First-principles data

* rhombohedral GeSb<sub>2</sub>Se<sub>2</sub>Te<sub>2</sub> [R3m, #160]: vdW-DF-cx (remark: doubtful: the gap is so narrow that the bands may be crossed or inverted) computed electronic band gap 0.14 eV
* SnMgTiTe<sub>4</sub>, 2D slab: r2SCAN D(E) averaged from about 0.4 eV below to about 0.4 eV above E<sub>F</sub> 0.445 states/eV per atom, DOS spin polarization near E<sub>F</sub> 51.06 %, maximum atom-resolved spin moment 0.571 μB
* Bi2O3 [R-3c], (0001) surface, 6.9 Å film: HSE06@PBE ionization potential (IP) 4.94 eV
* Na3ClI2 [P-3m1]: PBE computed smallest valence-to-conduction band gap at the same k-point 3.304 eV
* monoclinic InGa<sub>2</sub>AlP<sub>4</sub> [Cm, #8]: HSE06@PBE computed smallest valence-to-conduction band gap at the same k-point 1.910 eV
* tetragonal CaPbMo<sub>2</sub>O<sub>8</sub> [I-4, #82], neutral H<sub>i</sub> center, supercell size: 24 atoms, reference: pure elements: PBEsol formation energy 0.98 eV
* hexagonal NaAgCO<sub>3</sub> [P6<sub>3</sub>/mmc, #194]: PBE (remark: doubtful) hole conductivity effective mass (directional harmonic mean) 1.721 mₑ
* PtNi6 [C2/m], (100) surface, 14.9 Å film: LDA average nearest-neighbour interatomic distance 2.405 Å, vertical distance between the film's topmost and bottommost nuclei 14.09 Å, shortest nearest-neighbor distance 2.366 Å
* Au2Ag7In2Sn [Amm2]: PBE mean atomic volume 19.9 Å³ per atom
* rhombohedral GaAlO<sub>3</sub> [R-3, #148], (0001) surface, film thickness 8.8 Å: PET-OMAD-S+D3(BJ) (machine-learned potential) surface energy σ 1.55 J/m2
* NiSi2 [Fm-3m], neutral Si-on-Ni antisite, 24-atom cell: LAK D(E) averaged from about 0.4 eV below to about 0.4 eV above E<sub>F</sub> 0.245 states/eV per atom
* Sb4SeSTe4 [No. 6]: SevenNet-l3i5+D3(BJ) (machine-learned potential) mean atomic volume 29.6 Å³ per atom
* hexagonal TaNbS<sub>4</sub> [P6<sub>3</sub>/mmc, #194], As<sub>S</sub> center (next to 3 Ta), x_As = 4.17%: PBE+D3(BJ) lattice parameter a 3.314 Å, length of lattice vector c 22.83 Å, average distance from the dopant site to its 3 nearest neighbors 2.598 Å, relative change in volume per atom -0.532 %
* ZnCd3TeSe3 [R3m]: LDA density 5.902 g cm⁻³, average nearest-neighbour interatomic distance 2.519 Å, lattice parameter a 8.465 Å, length of lattice vector c 10.44 Å, mean interatomic distance between tellurium and its 4 nearest neighbouring atoms 2.691 Å, mean interatomic distance between selenium and its 4 nearest neighbouring atoms 2.570 Å
* defect chalcopyrite CdGa<sub>2</sub>Se<sub>4</sub>, Zn<sub>Ga</sub> center (site 1 of 2), substitution level 1/10: r2SCAN lattice parameter a 5.789 Å, length of lattice vector c 10.87 Å, average distance from the dopant site to its 4 nearest neighbors 2.454 Å, relative change in volume per atom -0.477 %
* InP: LDA Hill-averaged shear modulus G<sub>H</sub> 34.10 GPa, Hill Young's modulus E<sub>H</sub> 88.20 GPa, elastic stiffness constant C<sub>11</sub> 101.0 GPa, elastic stiffness constant C<sub>12</sub> 56.24 GPa, elastic stiffness constant C<sub>44</sub> 45.20 GPa, Poisson's ratio (Voigt–Reuss–Hill average) 0.293; vs experiment: shear modulus = 36.5 GPa (zincblende, isotropic polycrystal average), Young's modulus = 86 GPa, C11 = 102.2 GPa (zinc blende, 300 K), C12 = 57.3 GPa (zinc blende, 300 K), C44 = 45.6 GPa, Poisson's ratio = 0.36
* monoclinic Ge<sub>3</sub>C [Cm, #8], In<sub>Ge</sub> center (site 1 of 12), substitution level 1/36: GFN1-xTB (tight binding) D(E) averaged from about 0.4 eV below to about 0.4 eV above E<sub>F</sub> 0.083 states/eV per atom
* hexagonal WMoS<sub>2</sub>Te<sub>2</sub> [P-6m2, #187], neutral Te<sub>W</sub> center, 24-atom supercell: rVV10 average outward relaxation of the first-neighbor shell around the defect 0.148 Å, largest displacement of a host atom 0.154 Å
* tetragonal Mg<sub>3</sub>ZnO<sub>4</sub> [P4/mmm, #123], (110) surface, film thickness 8.5 Å: PBE electron affinity (EA) 2.45 eV
* hexagonal diamond Si, (0001) surface, H-terminated 15.8 Å slab: HSE06@PBE computed smallest valence-to-conduction band gap at the same k-point 1.937 eV; vs experiment: bulk Si (Fd-3m): smallest direct gap = 3.37 eV (298 K)
* tetragonal CuO [P4<sub>2</sub>/mmc, #131], (101) surface, film thickness 10.2 Å: RPBE D(E) averaged from about 0.2 eV below to about 0.2 eV above E<sub>F</sub> 0.599 states/eV per atom
* monoclinic PtAu<sub>3</sub> [C2/m, #12]: PBEsol D(E) averaged from about 0.2 eV below to about 0.2 eV above E<sub>F</sub> 0.403 states/eV per atom, ⟨v<sub>F</sub>⟩ 7.529 10⁵ m/s
* tetragonal YSc<sub>2</sub>InN<sub>4</sub> [I-4m2, #119], (100) surface, film thickness 9.3 Å: PBE ionization potential (IP) 3.72 eV
* spinel Ni<sub>2</sub>GeO<sub>4</sub>: LDA (remark: doubtful) computed electronic band gap 0.62 eV